DFT results

Crystal	Space group	System	Functional	Result	experimental value
CdI2-type Se2Sn	-	(0001) plane strained biaxially by +2%, remaining dimensions unchanged	vdW-DF	softest optical mode frequency at q = 0 (negative if unstable) 111.4 cm-1	-
PbGeAs2	R3m	-	LDA	softest optical mode frequency at q = 0 (negative if unstable) 37.85 cm-1	-
Ge5Si	I-4m2	-	r2SCAN	softest optical mode frequency at q = 0 (negative if unstable) 80.24 cm-1	-
AuNa2	I4/mcm	-	LDA	softest optical mode frequency at q = 0 (negative if unstable) 69.56 cm-1	-
La2AsO2	I4/mmm	-	MACE-MPA-0 (machine-learned potential)	softest optical mode frequency at q = 0 (negative if unstable) -34.57 cm-1	-
CsLiMoO4	F-43m	-	PBEsol	softest optical mode frequency at q = 0 (negative if unstable) -82.03 cm-1; ε_∞ (isotropic average) 2.573; direction-averaged n(0) 1.604; n_e − n_o 0.000	electronic permittivity 2.47 (from refractive indices by prism coupling, on a single crystal)
L12 Co3Ta	-	-	PET-OMat-S (machine-learned potential)	softest optical mode frequency at q = 0 (negative if unstable) 164.3 cm-1	-
O2Si	P212121	-	PBEsol	softest optical mode frequency at q = 0 (negative if unstable) 27.93 cm-1; ε_∞ (isotropic average) 2.255; direction-averaged n(0) 1.502	O2Si (amorphous): electronic permittivity 2.13; O2Si (quartz, P3121): refractive index 1.54 (at 633 nm)